Simulation summary

In the lab, unstrained GeSe2 (P21/c) shows a band gap of 2.5 eV (crystalline). With LDA, we obtain for GeSe2 (space group I-42d) (+4.5% uniaxial strain along [001]) (remark: doubtful: it relaxed to a cell whose proportions differ from the given one's by over 8%) a calculated smallest direct gap of 1.277 eV.

With PET-OMat-S (machine-learned potential), we obtain for Cs2KLiCl4 (space group P4mm) a bulk modulus of 11 GPa.

Calculations on Fe2Ni (space group P-3m1) (+1.5% biaxial strain in the (10-10) plane) with MEAM (force field) yield an energy relative to the unstrained cell of 4.224 meV/atom and a mean in-plane stress, positive in tension of 3.844 GPa.

With PBEsol, we obtain for HgGaAl4Se8 (space group F-43m) a calculated band gap of 0.00 eV.

Calculations on HfPt2Se6 (space group P-3m1) (+0.5% uniaxial strain along [1-100]) with PBE+D3(BJ) yield a lattice constant a of 3.748 Å, a lattice constant c of 16.01 Å, a density of 8.918 g/cm³, a mean distance to the nearest neighbour of 2.568 Å, a shortest distance from Hf to its first shell of neighbours of 2.675 Å and a longest distance from Hf to its first shell of neighbours of 2.679 Å.

Calculations on an ultrathin sheet of Bi3SbTe6 (+2% uniaxial strain along a shortest lattice vector, other dimensions held) with rev-vdW-DF2 (remark: doubtful) yield an ionization potential of 5.46 eV.

With PBE, we obtain for Mn6InGaC2 (space group P4/mmm) (+3% biaxial strain in the (001) plane, other dimensions held) a net magnetic moment of 1.27 μB per atom.

With PBE, we obtain for Al2NP (space group P3m1) a volume of 15.2 Å³ per atom.

Calculations on KLiH2Te2 (space group Pm) (-1.6% uniaxial strain along [001]) with optB88-vdW yield a hole mass (harmonic mean over directions) of 0.777 m_e.

With mBJ, we obtain for HfZr2TiO8 (space group I-42m) a hole mass (harmonic mean over directions) of 1.944 m_e.

With PET-OMAD-S (machine-learned potential), we obtain for Ga6InAlN8 (space group P-42m) (-0.5% biaxial strain in the (001) plane) a volume of 11.7 Å³ per atom.

In the lab, MgAg (Pm-3m) at ambient pressure shows a volume of 17.64 Å³/atom (diffraction). With PBE, we obtain for B2 MgAg (space group Pm-3m) (at 4 GPa) a volume of 17.6 Å³ per atom.

With EAM (force field), we obtain for MoW3 (space group Fm-3m) (-2% biaxial strain in the (001) plane) a volume of 15.5 Å³ per atom.

As measured, Co (cubic close-packed (fcc), nanocrystalline, Fm-3m) has an ordered moment of 1.8 μB (film, 21.6 nm, for Co, 300 K, SQUID magnetometry). With PBEsol, we obtain for Co (space group Fm-3m) (spins alternating (001) planes) a density of states within about 0.4 eV of the Fermi level of 2.126 states/eV per atom and a largest spin moment on one atom of 0.001 μB.

With CHGNet 0.3.0+D3(BJ) (machine-learned potential), we obtain for rhombohedral BaTiO3 (space group R3m) (-1.6% biaxial strain in the (10-10) plane) an energy relative to the unstrained cell of 2.496 meV/atom and a mean in-plane stress, positive in tension of -2.697 GPa.

With r²SCAN, we obtain for Sr2HfTiO6 (space group I4/m) (remark: doubtful: it includes the strain energy of another functional's geometry) a formation energy of -3.61 eV per atom.

With PBEsol, we obtain for GeSi3O8 (space group C2/m) (+1.6% biaxial strain in the (001) plane) a longest distance from Ge to its first shell of neighbours of 1.906 Å and a strain normal to the (001) plane of -1.525 %.

With PBEsol, we obtain for Ta2CN (space group Pmmm) (Pmmm order) a density of states within about 0.4 eV of the Fermi level of 0.366 states/eV per atom.

Calculations on Cu3Sn (space group Pmmn) (+1.6% biaxial strain in the (001) plane, other dimensions held) with PBE yield a mean distance to the nearest neighbour of 2.667 Å, a shortest distance from Cu to its first shell of neighbours of 2.630 Å and a longest distance from Cu to its first shell of neighbours of 3.034 Å.

Calculations on NiAg2 (space group Immm) with PBEsol yield a formation energy of 0.21 eV per atom.

Calculations on SnPtS4 (space group P2/m) (-1% biaxial strain in the (100) plane) with PBE+D3(BJ) yield a calculated band gap of 0.82 eV.

With PET-MAD-S 1.6+D3(BJ) (machine-learned potential), we obtain for Sc2YAl2N5 (space group R-3m) a shear modulus (Hill average) of 146.9 GPa, a Young's modulus (Hill average) of 356.9 GPa, an elastic constant C11 of 415.2 GPa, an elastic constant C12 of 125.0 GPa, an elastic constant C13 of 81.62 GPa and an elastic constant C33 of 467.7 GPa.

Calculations on orthorhombic Na2CrO4 with PBE (remark: doubtful) yield a lowest optical phonon at the zone centre (negative if imaginary) of 51.47 cm⁻¹.

Calculations on cubic Li2S (-2% biaxial strain in the (001) plane) with AM05 yield a static dielectric constant of 7.3.